formula & symmetry & case & theory & remark & volume [Å³ per atom] & lab value \\
\hline
rhombohedral Al1 B5 N6 & R32, no. 155 & -1% biaxial strain in the (0001) plane & PBE+D3(BJ) & - & 9.3 & - \\
V6AlSb & Pm-3 & +3% biaxial strain in the (111) plane & DFT-PBE & - & 14.8 & - \\
monoclinic Hf1 Re1 Se4 & P2/m, no. 10 & at 4 GPa & PBE+D3(BJ) & - & 19.5 & - \\
orthorhombic Al1 Ga2 In1 Sb4 & Pmm2, no. 25 & - & DFT-r2SCAN & - & 30.5 & - \\
tetragonal Mo1 Se8 Zr1 & P422, no. 89 & - & DFT-PBE & - & 23.3 & - \\
hexagonal Mo1 S1 Se1 & P$\bar{6}$m2, no. 187 & -1.5% biaxial strain in the (0001) plane & GFN1-xTB (tight binding) & doubtful: it relaxed to a cell whose proportions differ from the given one's by over 8% & 18.5 & - \\
B2 MgAg & Pm$\bar{3}$m, no. 221 & -1.5% uniaxial strain along [110] & DFT-PBE & - & 18.4 & unstrained MgAg (Pm-3m): volume 18.00 Å³/atom (diffraction) \\
Mg3Ru2 & P4132 & +0.5% biaxial strain in the (001) plane & PET-OMAD-S (machine-learned potential) & - & 16.4 & unstrained Mg3Ru2 (P4132): volume 16.68 Å³/atom (293 K, diffraction) \\
orthorhombic Ni3 Ru3 Ti1 W1 & Pmm2, no. 25 & - & PET-OMat-S (machine-learned potential) & - & 13.1 & - \\
monoclinic O8 Si3 Sn1 & P2/m, no. 10 & -0.8% biaxial strain in the (001) plane & MACE-MPA-0 (machine-learned potential) & - & 9.0 & - \\
RbCuTe & P4/nmm & +1% biaxial strain in the (001) plane & PBE+D3 & - & 29.7 & - \\
orthorhombic Ba1 Fe2 S3 & Cmcm, no. 63 & -1.5% uniaxial strain along [100] & PET-MAD-S 1.6 (machine-learned potential) & - & 19.7 & unstrained Ba1 Fe2 S3 (Cmcm): volume 21.70 Å³/atom (diffraction) \\